Zr2Ga in I4/mcm / GGA-PBE / unit cell dimension a: 6.719 Å / cell parameter along the c axis: 5.448 Å [measured: a = 6.708, c = 5.437 Å (diffraction)]
SrMnSbF in P4/nmm, Al substituting for Mn, 1 in 8 / GGA-PBEsol / unit cell dimension a: 4.203 Å / cell parameter along the c axis: 9.422 Å / mean dopant-site bond length (CN = 8): 2.855 Å / change in average atomic volume: 0.227 %
epsilon-Ag3Sn / GGA-PBEsol / unit cell dimension a: 4.787 Å / length of lattice vector b: 5.923 Å / cell parameter along the c axis: 5.124 Å / density: 10.11 g/cc / average nearest-neighbor distance: 2.918 Å / minimum nearest-neighbour distance: 2.910 Å [measured: a = 4.78, b = 5.968, c = 5.184 Å (diffraction, on the paper's own axes), density = 9.93 g/cm³ (Cu3Ti type (oP8))]
AsFePt in P-62m / GGA-PBE / unit cell dimension a: 7.382 Å / cell parameter along the c axis: 2.852 Å / density: 12.06 g/cc / average nearest-neighbor distance: 2.504 Å / average bond length from As to its 11 closest atoms: 2.733 Å